{"formula": "Ni5Pt3CoFe3", "sg": "No. 25", "xc": "PET-OMat-S (machine-learned potential)", "cell volume per atom [Å^3/atom]": 12.4}
{"formula": "VNaS3", "sg": "No. 161", "xc": "DFT (PBEsol)", "cell volume per atom [Å^3/atom]": 18.9}
{"formula": "NiPd2Co", "sg": "No. 123", "case": "under biaxial strain of -1.5% in the (110) plane", "xc": "DFT (PBE)", "cell volume per atom [Å^3/atom]": 13.1}
{"formula": "TaGa", "sg": "No. 65", "case": "uniaxial strain ∥ [010]: -3%", "xc": "MACE-MPA-0 (machine-learned potential)", "cell volume per atom [Å^3/atom]": 16.7}
{"formula": "Nb2ZrHf2N5", "sg": "No. 166", "xc": "DFT (PBE)", "cell volume per atom [Å^3/atom]": 11.4}
{"formula": "Si2CGe", "sg": "No. 160", "xc": "optB86b-vdW", "cell volume per atom [Å^3/atom]": 15.2}
{"formula": "HfTi3O8", "sg": "C222", "case": "+1.5% uniaxial strain along [100]", "xc": "DFT (PBEsol)", "cell volume per atom [Å^3/atom]": 12.0}
{"formula": "ScPbAsBr2", "sg": "P-6m2", "xc": "rVV10", "cell volume per atom [Å^3/atom]": 37.9}
{"formula": "Nb3ZrCN3", "sg": "Pm", "case": "-2.4% biaxial strain in the (001) plane", "xc": "CHGNet 0.3.0 (machine-learned potential)", "cell volume per atom [Å^3/atom]": 11.1}
{"formula": "ordered Si0.5Ge0.25Sn0.25", "sg": "No. 187", "case": "under biaxial strain of +1.2% in the (0001) plane", "xc": "DFT-LDA", "cell volume per atom [Å^3/atom]": 23.8}
{"formula": "ordered Ba0.5Sr0.5O", "sg": "No. 166", "case": "under biaxial strain of -1.5% in the (0001) plane", "xc": "WC", "cell volume per atom [Å^3/atom]": 18.3}
{"formula": "bct tin", "sg": "No. 139", "case": "relaxed from Immm", "xc": "r2SCAN meta-GGA", "cell volume per atom [Å^3/atom]": 27.2, "lab value": "volume 29.51 Å³/atom (diffraction)"}
{"formula": "Sn8AuCu", "sg": "No. 21", "xc": "DFT (PBEsol)", "cell volume per atom [Å^3/atom]": 24.1}
{"formula": "AuFe3", "sg": "No. 221", "xc": "DFT (PBE)", "cell volume per atom [Å^3/atom]": 13.6}
{"formula": "CsGeCl3 (cesium germanium chloride)", "sg": "No. 160", "xc": "PET-OMAD-S (machine-learned potential)", "cell volume per atom [Å^3/atom]": 29.8}
{"formula": "Ga5InAs6", "sg": "No. 156", "case": "uniaxial strain ∥ [0001]: -3%", "xc": "PBE+D3(BJ)", "cell volume per atom [Å^3/atom]": 23.6}
{"formula": "ε-cobalt monosilicide", "case": "pressure: 6 GPa", "xc": "MACE-MPA-0 (machine-learned potential)", "cell volume per atom [Å^3/atom]": 10.5}
{"formula": "ordered Cd0.5Zn0.5PtF6", "sg": "No. 2", "case": "under biaxial strain of -1.5% in the (001) plane", "xc": "DFT (PBE)", "cell volume per atom [Å^3/atom]": 14.0}
{"formula": "Al2B2N3Sb", "sg": "No. 187", "xc": "r2SCAN+rVV10", "cell volume per atom [Å^3/atom]": 14.1}
{"formula": "Sn2NiAg5", "sg": "No. 25", "case": "uniaxial strain ∥ [001]: +2.4%", "xc": "LAK", "cell volume per atom [Å^3/atom]": 19.7}
{"formula": "ordered Ge0.5Si0.5N", "sg": "No. 156", "xc": "PBE+D3(BJ)", "cell volume per atom [Å^3/atom]": 13.2}
{"formula": "Hf6C5", "sg": "No. 12", "case": "under biaxial strain of +1.6% in the (001) plane", "xc": "PET-MAD-S 1.6 (machine-learned potential)", "cell volume per atom [Å^3/atom]": 13.9}
{"formula": "HAlO2", "sg": "No. 31", "xc": "SevenNet-0 (machine-learned potential)", "cell volume per atom [Å^3/atom]": 7.3, "lab value": "volume 7.05 Å³/atom (diffraction)"}
{"formula": "Cd2AsI", "sg": "No. 156", "xc": "DFT-LDA", "cell volume per atom [Å^3/atom]": 31.1}
{"formula": "TiTa2Si6", "sg": "C222", "case": "+1.6% uniaxial strain along [100]", "xc": "PET-MAD-S 1.6 (machine-learned potential)", "cell volume per atom [Å^3/atom]": 14.3}
{"formula": "cubic PbZrO3", "sg": "Pm-3m", "case": "started as Pm-3m", "xc": "SevenNet-l3i5 (machine-learned potential)", "cell volume per atom [Å^3/atom]": 14.9, "lab value": "PbZrO3 (Pbam): volume 14.27 Å³/atom (100 K, diffraction)"}
{"formula": "CuGaCd", "sg": "Pmmm", "case": "-2.25% biaxial strain in the (001) plane", "xc": "PET-MAD-S 1.6 (machine-learned potential)", "cell volume per atom [Å^3/atom]": 17.4}
{"formula": "Ti3Co3Ge2Si", "sg": "P-6", "case": "+0.75% biaxial strain in the (10-10) plane", "xc": "MACE-MPA-0 (machine-learned potential)", "cell volume per atom [Å^3/atom]": 13.6}
{"formula": "SrPbNF", "sg": "No. 160", "xc": "PBE+SOC", "cell volume per atom [Å^3/atom]": 21.5}
{"formula": "SnAu2Ni", "sg": "No. 216", "xc": "MACE-MPA-0 (machine-learned potential)", "cell volume per atom [Å^3/atom]": 17.3}
{"formula": "GaCuSSe", "sg": "No. 9", "case": "under biaxial strain of +1.5% in the (001) plane", "xc": "DFT (PBE)", "cell volume per atom [Å^3/atom]": 21.1}
{"formula": "ordered In0.5Al0.5P", "sg": "No. 156", "xc": "DFT (PBE)", "cell volume per atom [Å^3/atom]": 23.5}